r2SCAN+rVV10 gives ZrSnSe₃ (Pnma, orthorhombic) a V/N of 27.1 Å3/atom.

r²SCAN predicts that Ca₂Pd₃Ga (R-3m, rhombohedral) has a V/N of 18.7 Å3/atom.

r²SCAN gives ScMg₃ (P-3m1, trigonal) a V/N of 23.4 Å3/atom.

r2SCAN+rVV10 predicts that Yb3GeO (Pnma) has a V/N of 19.9 Å3/atom. Experimentally, it has a volume of 21.44 Å³/atom (diffraction).

r²SCAN gives GaAlO₃ (R-3, rhombohedral) a V/N of 9.1 Å3/atom.

r²SCAN gives CoNiSi (Pnma, orthorhombic) a V/N of 10.6 Å3/atom.

GGA-PBE gives La₂As (I4/mmm, tetragonal) a V/N of 28.9 Å3/atom.

r2SCAN+rVV10 predicts that La₂YRh₂ (R-3, rhombohedral) has a V/N of 25.1 Å3/atom.

GGA-PBE gives AlB2-type ThNi₂ a V/N of 18.4 Å3/atom. Measurements on it find a volume of 17.34 Å³/atom (diffraction).

r²SCAN predicts that Th₃PoO₈ (Pm-3m, cubic) has a V/N of 14.4 Å3/atom.

r²SCAN gives PdGa (Pm-3m, cubic) a V/N of 14.6 Å3/atom. In the lab, PdGa (P213) shows a volume of 14.68 Å³/atom (295 K, diffraction).

r²SCAN predicts that LaCuSn (P6₃/mmc, hexagonal) has a V/N of 25.2 Å3/atom.